MgNi2Al (P4/mmm) by vdW-DF-cx => density of states within about 0.2 eV of the Fermi energy 0.513 states/eV per atom, mean carrier speed at the Fermi energy 4.942 10⁵ m/s
W3Se4 (P63/m) by vdW-DF-cx (remark: doubtful: the average over energy may be far from the value at the Fermi level itself, and can even change the other way) => density of states within about 0.4 eV of the Fermi energy 0.592 states/eV per atom
BiK₄Na₂Sb (P6̄m2), ε_[11̄00] = -2.4%, uniaxial by GGA-PBEsol => volume per atom 37.0 Å³ per atom
L10 IrTi, -2.4% strain along [001], no Poisson relaxation by r²SCAN => calculated E_g 0.00 eV; vs experiment: unstrained IrTi (phase not stated): band gap 0 eV (a metal, no gap)
Al2ZrTaN4 (P2/m) by SevenNet-0 (machine-learned potential) => frequency of the lowest Γ-point optical mode (negative values denote imaginary frequencies) 125.1 cm⁻¹
As₂In₃Sb (Imm2) by r²SCAN => calculated E_g 0.00 eV
FeGeNi₆ (P4/mmm) by PBEsol+DMFT => largest long-lived d-shell local moment in the paramagnetic state 2.567 Bohr magnetons, max. d-shell μ_inst 2.782 Bohr magnetons
AlBN₂ (Aem2) by r2SCAN+rVV10 => volume per atom 10.1 Å³ per atom
CCrMoN (P3m1), +2% biaxial (0001) strain at constant perpendicular cell length by GGA-PBEsol => density of states within about 0.2 eV of the Fermi energy 0.518 states/eV per atom, mean carrier speed at the Fermi energy 3.922 10⁵ m/s, E(ε) − E(0) 17.47 meV per atom, direction-averaged in-plane stress σ_ip (positive for tension) 15.00 GPa
C5H9NO3S (P1) by LC-ωPBE => calculated E_g 11.44 eV
AgCu₄In₂Ni (Pm) by DFT-LDA (remark: doubtful: it includes the strain energy of another functional's geometry) => formation energy per atom 0.00 eV atom⁻¹
N₂OTaY (P4mm) by HSE => formation energy per atom -1.94 eV atom⁻¹
ZrRhAs (P4/nmm) by HISS => density of states within about 0.2 eV of the Fermi energy 0.564 states/eV per atom
C₅Nb₂Ta₂Ti (R3m) by rSCAN => density of states within about 0.2 eV of the Fermi energy 0.297 states/eV per atom
Cu₂LiS₃SeTa (Imm2) by AM05 (remark: doubtful: it includes the strain energy of another functional's geometry) => total energy with respect to the Cm-ordered phase 1.521 meV per atom
1T-S₂Ti (P3̄m1) by DFT-LDA => formation energy per atom -1.49 eV atom⁻¹; vs experiment: formation enthalpy -1.4064 eV/atom (A (low-temperature solid), 298 K)
ordered Li₄Sn₀.₅Si₀.₅O₄ (Amm2) by evGW0@PBEsol => calculated E_g 6.46 eV
AgAuGa₂Se₄ (I4̄) by SG4 => volume per atom 24.1 Å³ per atom
TaGe2 (Pnma) by HSE12 => calculated E_g 0.00 eV; vs experiment: TaGe2 (C40, P6222): band gap 0 eV (a metal, no gap)
ordered Mg₀.₂Cd₀.₈S₀.₆Te₀.₁Se₀.₃ (Pm), at 2 GPa by GGA-PBEsol => m_e* 0.12 m0
Zr4C3O (R-3m) by r²SCAN => density of states within about 0.2 eV of the Fermi energy 0.323 states/eV per atom
Ag2HgSnSe4 (Pmn21) by r²SCAN => volume per atom 28.2 Å³ per atom; vs experiment: volume 27.13 Å³/atom (diffraction)
Nb2WMo4 (Fmm2), +3.6% uniaxial strain along [010] by v2-sregTM => calculated E_g 0.00 eV
KSbN2 (Fd-3m) by PET-OMAD-S (machine-learned potential) (remark: without LO-TO splitting) => highest optical phonon frequency at Γ 1027 cm⁻¹